First-principles data

formula & symmetry & case & theory & remark & result & experiment \\
\hline
Y$_{2}$Sn$_{3}$Si$_{2}$ & C2/m & - & HSE06 & without LO-TO splitting & highest-frequency Γ mode without LO–TO splitting 374 cm⁻¹ & - \\
Ca$_{2}$HgO$_{2}$I$_{2}$ & C2/m & - & MS2 & - & calculated E$_{g}$^dir 3.023 eV & - \\
YGe$_{3}$ & I4/mmm & - & SCAN & doubtful: it includes the strain energy of another functional's geometry & heat of formation -0.45 eV per atom & - \\
ScWB$_{2}$ & Amm2 & - & PBEsol & - & cell volume per atom 11.2 Å3/atom & - \\
Pt$_{2}$CuAgGa$_{4}$ & Pm & - & PBEsol & - & cell volume per atom 15.7 Å3/atom & - \\
HgGaF$_{5}$ & Immm & - & HSE06 & - & calculated VBM–CBM gap 4.01 eV & - \\
zircon-type YbAsO$_{4}$ & - & -1.5% uniaxial strain along [001] & MS0 & 4f levels left out & hole effective mass m$_{h}$* harmonically averaged over directions 2.807 m0 & - \\
brannerite-type ZnV$_{2}$O$_{6}$ & - & +2% uniaxial strain along [001] & vdW-DF-cx & - & calculated E$_{g}$^dir 2.381 eV & unstrained ZnV2O6 (C2/m): smallest direct gap 2.6 eV (powder, diffuse reflectance) \\
Ga$_{4}$NPAs$_{2}$ & P$\bar{4}$m2 & - & GFN1-xTB (tight binding) & - & isotropic shear modulus μ (Hill approximation) 33.54 GPa; E$_{Hill}$ 86.27 GPa; c$_{11}$ 125.9 GPa; c$_{12}$ 34.87 GPa; c$_{13}$ 47.87 GPa; c$_{33}$ 93.65 GPa & - \\
SnZn2F6 & P-62m & - & SevenNet-0 (machine-learned potential) & - & isotropic shear modulus μ (Hill approximation) 20.14 GPa; E$_{Hill}$ 54.96 GPa; c$_{11}$ 99.03 GPa; c$_{12}$ 62.85 GPa; c$_{13}$ 46.94 GPa; c$_{33}$ 97.69 GPa & - \\
Al$_{2}$In$_{4}$SbPAs$_{4}$ & Cm & - & PBEsol & doubtful: the gap is so narrow that the bands may be inverted & average electron effective mass 0.03 m0 & - \\
NaSbSe$_{2}$ & C2/c & - & MACE-MPA-0 (machine-learned potential) & - & isotropic shear modulus μ (Hill approximation) 12.46 GPa; E$_{Hill}$ 30.72 GPa; Poisson's ratio ν$_{H}$ in the Hill approximation 0.233; longitudinal sound velocity v$_{l}$ (polycrystalline) 2.820 km s⁻¹; polycrystalline shear wave velocity 1.664 km s⁻¹; θ$_{D}$ from elastic constants 180.9 K & - \\